Simulation summary

1. half-Heusler yttrium platinum antimonide: GW (G₀W₀@PBE) theoretical energy gap 0.69 eV [measured: band gap = 0.16 eV (high-temperature resistivity)]